DFT results

r2SCAN predicts that triclinic Mn2FePtNi6Pd2 (P1) has a volume of 12.4 Å3/atom.
PBEsol gives magnesium scandium selenide spinel a volume of 24.4 Å3/atom.
PET-MAD-S 1.6 (machine-learned potential) predicts that orthorhombic IrAl3 (Cmcm) has a volume of 15.0 Å3/atom.
r2SCAN gives fluorite cerium(IV) oxide a volume of 13.4 Å3/atom. In the lab, it shows a volume of 13.20 Å³/atom (diffraction).
r2SCAN gives orthorhombic Cd6Sn2S4TeSe3 (Fmm2) a volume of 23.3 Å3/atom.
r2SCAN gives monoclinic Ni3Si4 (C2/m) a volume of 12.5 Å3/atom.
PBEsol gives tetragonal Fe6CoNi (P4/mmm) a volume of 11.0 Å3/atom.
r2SCAN predicts that orthorhombic CuPt7Au (Imm2) has a volume of 15.2 Å3/atom.
r2SCAN gives orthorhombic TiSnGe2O8 (Immm) a volume of 10.3 Å3/atom.
PBEsol predicts that tetragonal Hf5Rh4Cu (P4/mmm) has a volume of 16.8 Å3/atom.
PBEsol predicts that orthorhombic BiF2Cl (Cmcm) has a volume of 17.0 Å3/atom.
GAM predicts that cubic Fr2Se (Fm-3m) has a volume of 57.6 Å3/atom.
PET-OMat-S (machine-learned potential) predicts that Ga2In3P2Sb3 (Cm) has a volume of 29.7 Å3/atom.
PET-OMAD-S (machine-learned potential) predicts that orthorhombic LuScPd2 (Immm) has a volume of 18.5 Å3/atom.
r2SCAN gives triclinic Fe6Al3InSi6 (P1) a volume of 12.4 Å3/atom.
PBEsol gives tetragonal Ti6MoNi (I4/mmm) a volume of 15.3 Å3/atom.
PET-OMat-S (machine-learned potential) predicts that TbPtP (P-6m2) has a volume of 19.3 Å3/atom.
PET-OMat-S (machine-learned potential) predicts that Sr3Cu4Al2 (C2/m) has a volume of 23.1 Å3/atom.
PET-OMat-S (machine-learned potential) predicts that GeP2 (Pa-3) has a volume of 18.4 Å3/atom.
PET-OMAD-S (machine-learned potential) gives CdGaSbTe (R3m) a volume of 31.2 Å3/atom.
PBEsol predicts that Ti3MoCu2 (P4/mmm) has a volume of 14.5 Å3/atom.
HSE06 predicts that monoclinic Mg3SeTe2 (Cc) has a volume of 31.1 Å3/atom.
PBEsol predicts that trigonal Ga4NP2As (P3m1) has a volume of 18.4 Å3/atom.
HSE06 predicts that monoclinic Ir4YBiO12 (C2/m) (remark: doubtful: the cell isn't fully relaxed) has a volume of 12.6 Å3/atom.
PET-MAD-S 1.6 (machine-learned potential) gives CaBe2Ge2-type SrPd2Sb2 a volume of 23.4 Å3/atom.
r²SCAN+rVV10 predicts that trigonal In3AlAs4 (P3m1) has a volume of 26.7 Å3/atom.
r2SCAN predicts that Ta3NbN5 (Cm) has a volume of 11.2 Å3/atom.
MACE-MPA-0 (machine-learned potential) gives monoclinic Y2PbTe4 (C2/m) a volume of 37.1 Å3/atom.
PBEsol predicts that tetragonal CsAgF3 (I4/mcm) has a volume of 17.2 Å3/atom. When CsAgF3 (I4/mcm) is measured, the volume is 17.94 Å³/atom (diffraction).
PBEsol predicts that orthorhombic Y2IrNiAl (Imm2) has a volume of 19.0 Å3/atom.
PBEsol gives HfV8Mo3 (P3m1) a volume of 14.3 Å3/atom.
r2SCAN predicts that KInS2 (Pna21) has a volume of 28.6 Å3/atom. In experiments on KInS2 (C2/c), the volume is 27.91 Å³/atom (diffraction).